In the lab, unstrained Ba2LaRuO6 (P-1) shows a volume of 15.59 Å³/atom (diffraction). We ran HSE06 on Ba2LaRuO6 in R-3 (+1% uniaxial strain along [11-20]) (remark: not the ground state) and found that its V/N is 16 Å³ per atom.
We ran r2SCAN on Cu2Sn3Al in Fmm2, no. 42 (-3.6% uniaxial strain along [010]) and found that its V/N is 19 Å³ per atom.
When Ta3TiN2 in P3m1 is calculated with PET-OMat-S (machine-learned potential), the V/N is 13 Å³ per atom.
We ran r2SCAN-L on AlIn2Hf in I-4m2, no. 119 and found that its V/N is 21 Å³ per atom.